First-principles data

CdMgZnSSe2 [#9], uniaxial strain ∥ [010]: -1.5%; r²SCAN; ε_s: 8.4
K6B2AsP3 [#1]; r²SCAN; ε_s: 8.7
Ba2InO3F [P4/nmm]; r²SCAN; ε_s: 20.2
Rb2MgCl4 [#139]; r²SCAN; ε_s: 6.7
thortveitite (Sc2Si2O7) [C2/m], -3% biaxial strain in the (100) plane; PBEsol; ε_s: 10.3
ordered Na0.5Li1.5Te [#115]; PBEsol; ε_s: 8.9
tetragonal silver cadmium iodide [#121]; PBEsol; ε_s: 6.9
TlAsF4 [C2]; PBEsol; ε_s: 13.5
KLaO2 [#194]; PBEsol; ε_s: 17.9
Ca2LaTaO6 [#148], under biaxial strain of +0.8% in the (0001) plane; r²SCAN; ε_s: 29.4; vs observed: unstrained Ca(La0.5Ta0.5)O3 (alloy, perovskite, P21/c): static permittivity 23 (ceramic, microwave frequency)
Li2ZnBr2Cl2 [#35]; r²SCAN; ε_s: 4.9
moganite (silica) [#15], under biaxial strain of +3% in the (100) plane; r²SCAN; ε_s: 4.2; vs observed: unstrained SiO2 (amorphous, fused silica): static permittivity 3.78
K2InBiI6 [R-3]; PBEsol (remark: doubtful); ε_s: 17.1
zinc telluride (ZnTe) [#186]; PBEsol (remark: doubtful); ε_s: 11.3; vs observed: ZnTe (cubic, F-43m): static permittivity 10.4 (300 K)
Zn2SiO4 [I-42d], at 9 GPa; r²SCAN; ε_s: 10.5; vs observed: Zn2SiO4 (R-3) at ambient pressure: static permittivity 6.6 (polycrystal, millimetre-wave dielectric measurement)
Ga2SiO5 [#58]; PBEsol; ε_s: 9.1
ordered Mg2Sn0.5Ge0.5O4 [#216]; r2SCAN+D3(BJ)-ATM; ε_s: 8.8
Na3GaP2O8 [#12]; PBEsol; ε_s: 11.8
ordered Ba0.5Sr0.5La2MgO5 [#97]; r2SCAN+D3(BJ)-ATM; ε_s: 45.3
LiHg2BSe4 [#82], under biaxial strain of -1.5% in the (001) plane; r²SCAN (remark: doubtful); ε_s: 16.2
Ca5As7P [#8]; PBEsol (remark: doubtful); ε_s: 19.7
rock-salt CaO [Fm-3m], at 12 GPa; r²SCAN; ε_s: 11.5; vs observed: CaO (Fm-3m) at ambient pressure: static permittivity 12.01 (273 K, at 1 kHz and 10 kHz, capacitance)
NaLiCuPS4 [#82], under biaxial strain of -1.6% in the (001) plane; PBEsol; ε_s: 8.5
CdInAlSe3Te [#1], uniaxially strained by +3.6% along [100], zero transverse strain; r²SCAN; ε_s: 9.8
Mg4ZnS2Se3 [Imm2]; r²SCAN; ε_s: 7.0
MgZn5S3Se3 [#156], under biaxial strain of +1.2% in the (0001) plane; PBEsol; ε_s: 9.4
Na2TaBiO6 [R3], +0.8% biaxial strain in the (10-10) plane; PBEsol; ε_s: 61.2
Ba6Se3TeS2 [#12], under biaxial strain of -3% in the (001) plane; r2SCAN+D4; ε_s: 12.6
BeCdSi2P4 [#82]; r²SCAN; ε_s: 11.2
InAlP2 [P-4m2], +3% biaxial strain in the (100) plane, other dimensions held; r²SCAN; ε_s: 11.6
Rb2CsNbO4 [#121]; PBEsol; ε_s: 7.8
Cs2Al2As2S [C2/m], on the lattice of Cs2Al2P2S; r²SCAN; ε_s: 9.4